Calculated properties

Compound & Symmetry & Case & Theory & Remark & Result & measured \\
\hline
Mg2ZnO3 & Ama2 & (010) surface, 7.9 Å film & MS1 & - & electron affinity 3.04 eV & - \\
V2Ni3 & Cmcm & - & HSEsol & - & net moment 0.69 μB/atom & - \\
trigonal LaMnSbO$_6$ (11$\bar{2}$0) & No. 149 & 7.7 Å thick layer & TASK & - & electron affinity 4.86 eV & - \\
Zr2RhCo & Cmcm & - & HSE06 & - & density of states within about 0.4 eV of the Fermi level 0.365 states/eV per atom & - \\
monoclinic ScHfTe$_4$ & No. 10 & - & HSE06+D3(BJ) & - & calculated band gap 0.00 eV & - \\
triclinic Al$_7$P$_3$As$_4$ & No. 1 & S substituting for As (site 4 of 4), sublattice concentration 1/8 & PBEsol & - & substitution energy -0.08 eV & - \\
cubic TiCu$_2$Al & No. 225 & Ga substituting for Ti, sublattice concentration 1/8 & PBEsol & - & density of states within about 0.4 eV of the Fermi level 0.418 states/eV per atom & - \\
tetragonal Nb$_3$W$_4$Mo (110) & No. 99 & 4.5 Å thick layer & HSE06 & - & calculated band gap 0.00 eV & - \\
tetragonal MgLaZnIn$_2$ & No. 119 & - & HSE06 & - & calculated band gap 0.00 eV & - \\
orthorhombic K$_2$Sr$_2$STe$_2$ & No. 71 & - & r²SCAN & - & hole mass (harmonic mean over directions) 0.518 m_e; shear modulus (Hill average) 9.80 GPa; Young's modulus (Hill average) 25.72 GPa; Poisson's ratio (Hill average) 0.313; longitudinal speed of sound in a polycrystal 3.217 km/s; transverse speed of sound in a polycrystal 1.679 km/s & - \\
MgCdHg6Se8 & Amm2 & neutral Cd-on-Hg antisite (site 3 of 3), 32-atom cell, from the pure elements & MACE-MPA-0 (machine-learned potential) & - & defect formation energy -0.84 eV & - \\
tetragonal Ti$_2$FeCoSb$_2$ & No. 115 & W substituting for Ti, sublattice concentration 1/8 & r²SCAN & doubtful & substitution energy 1.52 eV & - \\
CdZn3O4 & I-42m & (100) surface, 11.7 Å film & r²SCAN & - & mean distance to the nearest neighbour 1.939 Å; distance between the film's outermost nuclei 11.46 Å; shortest distance between two atoms 1.794 Å & - \\
chalcopyrite AgAlSe2 & I-42d & Fe substituting for Al, 1 in 8 & r²SCANh & - & calculated widest gap near the Fermi level 1.646 eV; calculated gap between filled and empty levels 1.646 eV; net spin moment of the cell 5 μB; largest spin moment on one atom 3.825 μB & undoped AgAlSe2 (I-42d): band gap 2.55 eV \\
trigonal NiAl (nickel monoaluminide) & No. 164 & neutral O in an interstitial position, in the aluminum-rich limit, using a cell of 54 atoms & PBEsol & - & defect formation energy -3.17 eV & - \\
BaAlSnH & P3m1 & (11-20) surface, 4.6 Å film & HISS & - & ionization energy 3.89 eV & - \\
rhombohedral AuBi$_2$Sb & No. 166 & neutral Bi vacancy, 28-atom simulation cell, with respect to the elemental phases & HSE06 & doubtful: it includes the strain energy of another functional's geometry & defect formation energy 1.10 eV & - \\
orthorhombic Cd$_2$Zn$_3$S$_4$Se (100) & No. 44 & 3.9 Å thick layer & HISS & - & calculated smallest direct gap 3.732 eV & - \\
rhombohedral YZr$_2$Co$_9$ & No. 160 & neutral Y on the Co site (site 5 of 5), 36-atom simulation cell, with respect to the elemental phases & PET-OMat-S (machine-learned potential) & - & defect formation energy 2.43 eV & - \\
orthorhombic Cd$_4$S$_3$Se (110) & No. 31 & 10.9 Å thick layer & vdW-DF2 & - & calculated smallest direct gap 1.374 eV & - \\
Ti4BiN2S & P-6m2 & neutral Ti-on-Bi antisite, 32-atom cell, from the pure elements & PBEsol & - & defect formation energy 0.04 eV & - \\
cubic Cu$_4$CdSn$_3$Bi$_4$ & No. 215 & - & MACE-MPA-0 (machine-learned potential) & - & volume 24.7 Å³/atom & - \\
Sn4S7O & R3m & - & PBEsol & - & energy of formation -0.55 eV/atom & - \\
AlBP2 & Pmn21 & - & HSE06 & - & calculated widest gap near the Fermi level 1.244 eV; calculated gap between filled and empty levels 1.244 eV & - \\
orthorhombic Cr$_3$Pt$_2$Au$_3$ & No. 65 & - & PBEsol & not the ground state; doubtful: it relaxed to a cell whose proportions differ from the given one's by over 8% & volume 15.4 Å³/atom & - \\
BaCaScTaO6 & F-43m & - & MACE-MPA-0 (machine-learned potential) & - & energy of formation -3.28 eV/atom & - \\
orthorhombic Y$_3$AlN (110) & No. 63 & 10.2 Å thick layer & HSE06 & - & calculated band gap 0.00 eV & - \\
orthorhombic SrCaGa$_2$ (010) & No. 38 & 8.2 Å thick layer & LDA & - & density of states within about 0.2 eV of the Fermi level 0.629 states/eV per atom & - \\
rhombohedral Ti$_4$Ni$_3$ & No. 148 & Mn substituting for Ti (site 1 of 3), sublattice concentration 1/16 & HSE06 & - & substitution energy -0.14 eV & - \\
K2SiAs2 & Ibam & - & MACE-MPA-0+D3(BJ) (machine-learned potential) & - & energy of formation -0.47 eV/atom & - \\
tetragonal FePt$_{12}$In$_3$ & No. 123 & neutral Pt vacancy (site 3 of 5), 32-atom simulation cell, with respect to the elemental phases & PET-OMat-S (machine-learned potential) & - & defect formation energy 1.03 eV & - \\
SiC & P3m1 & Be substituting for Si (site 1 of 5), 5% Be & r²SCAN & - & calculated widest gap near the Fermi level 1.916 eV; calculated gap between filled and empty levels 0.000 eV & undoped SiC (α, P63mc): band gap 2.99 eV (300 K, indirect) \\